1. calcium wolframate (CaWO4) (space group P2/c, No. 13): HSE06 hybrid DFT theoretical VBM–CBM gap 4.90 eV
2. (NH4)3Si4H8Cl3 (space group P2): HSE06 hybrid DFT theoretical VBM–CBM gap 3.87 eV
3. rubidium lead trichloride (RbPbCl3) (space group R3c, No. 161): HSE06 hybrid DFT theoretical VBM–CBM gap 3.67 eV
4. KZnAsO4 (space group Cc): DD-r2SCANH with spin-orbit coupling theoretical VBM–CBM gap 7.29 eV
5. germanium(II) telluride (GeTe) (space group Pnma, No. 62): HSE06 hybrid DFT theoretical VBM–CBM gap 0.64 eV [measured: GeTe (amorphous): optical gap = 0.7 eV (298 K, Tauc gap)]
6. AlMo2Nb (space group P42/mmc, No. 131): r2SCAN+rVV10 theoretical VBM–CBM gap 0.00 eV
7. PtMgBaK3 (space group P4/nmm, No. 129): r2SCAN meta-GGA theoretical VBM–CBM gap 0.00 eV
8. InScRb2O4 (space group P2/m, No. 10): HSE06 hybrid DFT theoretical VBM–CBM gap 4.38 eV
9. CsSnVO4 (space group P3m1): r2SCAN meta-GGA theoretical VBM–CBM gap 3.38 eV
10. NbNiBiO5 (space group Pm, No. 6): r2SCAN+rVV10 theoretical VBM–CBM gap 0.64 eV
11. SbAs3Te6 (space group P3m1, No. 156): HSE06 hybrid DFT theoretical VBM–CBM gap 0.46 eV
12. potassium tetracyanopalladate (K2Pd(CN)4) (space group P-1, No. 2): HSE06 hybrid DFT theoretical VBM–CBM gap 5.47 eV
13. SrPbAlNbO6 (space group Imm2): HSE06 hybrid DFT theoretical VBM–CBM gap 0.16 eV
14. AsP (space group Cmc21, No. 36): HSE06 hybrid DFT theoretical VBM–CBM gap 0.50 eV [measured: AsP (alloy, Cmce): band gap = 0.23 eV (FTIR absorption)]
15. Ce2SbON (space group Cmme): r2SCAN meta-GGA theoretical VBM–CBM gap 0.19 eV
16. ordered Mg0.5Cd0.5O (space group R-3m, No. 166): DD-r2SCANH with spin-orbit coupling theoretical VBM–CBM gap 3.97 eV
17. MoSiO4 (space group P-1): r2SCAN meta-GGA theoretical VBM–CBM gap 1.84 eV
18. PdKRbO2 (space group Imm2, No. 44): HSE06 hybrid DFT theoretical VBM–CBM gap 3.18 eV
19. LaSeCl (space group Pnma, No. 62): HSE06 hybrid DFT theoretical VBM–CBM gap 2.09 eV
20. Ag3NaO2 (space group Ibam, No. 72): HSE06 hybrid DFT theoretical VBM–CBM gap 1.78 eV
21. ZrRbCl5 (space group C2/m, No. 12): HSE06 hybrid DFT theoretical VBM–CBM gap 4.07 eV
22. BiSbCl4 (space group P21): HSE06 hybrid DFT theoretical VBM–CBM gap 2.10 eV
23. TaI2Br2 (space group Immm, No. 71): G0W0 with spin-orbit coupling theoretical VBM–CBM gap 1.99 eV
24. CdRbSb (space group P213, No. 198): HSE06 hybrid DFT theoretical VBM–CBM gap 1.14 eV